Computed values

CaCu₂GeTe₄ in No. 121, -2.4% biaxial strain in the (100) plane / HSE / lattice constant c 11.11 Å / density 5.177 g/cm³ / mean distance to the nearest neighbour 2.656 Å / shortest distance from Ge to its first shell of neighbours 2.586 Å / longest distance from Ge to its first shell of neighbours 2.586 Å / strain normal to the (100) plane 3.049 %
AlIn₄N₄Sb in No. 160 / rev-vdW-DF2 / density of states within about 0.2 eV of the Fermi level 0.159 states/eV per atom
GaSb (gallium antimonide) in No. 166 / r²SCAN / calculated smallest direct gap 0.342 eV; vs measured: GaSb (zinc blende, F-43m): band gap 0.73 eV (300 K, direct)
SnPb₂Se₂Te in No. 164, +1.5% biaxial strain in the (10-10) plane / GGA-PBEsol (remark: without LO-TO splitting) / highest zone-center phonon frequency 138 cm-1
Hf-Pt-Cu compound Hf₄PtCu in No. 123 / TM / calculated band gap 0.00 eV
Ba2AuAs in R-3m / GGA-PBEsol / mean electron effective mass 0.23 m_e
ordered Ga₀.₂In₀.₈N in No. 87 / GGA-PBEsol (remark: without LO-TO splitting) / highest zone-center phonon frequency 528 cm-1
niobium platinum silicide NbPtSi in No. 62 / GGA-PBEsol / volume 15.0 Å³/atom; vs measured: volume 15.00 Å³/atom (diffraction)
lanthanum yttrium scandium oxide La₂YScO₆ in No. 187 / vdW-DF3-opt2 / bulk modulus 107 GPa
fluorite-type strontium chloride in No. 225, -3% biaxial strain in the (001) plane / DFT-LDA / energy relative to the unstrained cell 14.20 meV/atom / mean in-plane stress, positive in tension -3.006 GPa
ordered Sn₀.₂₅Si₀.₇₅ in No. 156, +1.5% biaxial strain in the (0001) plane / TASK / calculated smallest direct gap 0.600 eV
ordered Cd₀.₂₅Zn₀.₇₅Se₀.₇₅Te₀.₂₅ in No. 156 / WC / mean electron effective mass 0.07 m_e
barium tin fluoride Ba₂SnF₆ in No. 71 / SevenNet-0 (machine-learned potential) / volume 19.4 Å³/atom
scandium ruthenium cobalt carbide ScRuCo₂C in No. 123, +1% biaxial strain in the (001) plane / PET-OMat-S (machine-learned potential) / lowest optical phonon at the zone centre (negative if imaginary) 147.4 cm⁻¹
rubidium beryllium fluoride RbBe₂F₅ in No. 5, +6.75% shear strain between [001] and [010] / r²SCAN (remark: without LO-TO splitting) / highest zone-center phonon frequency 971 cm-1
lutetium silver oxide LuAgO in No. 129 / r²SCAN (remark: without LO-TO splitting) / highest zone-center phonon frequency 576 cm-1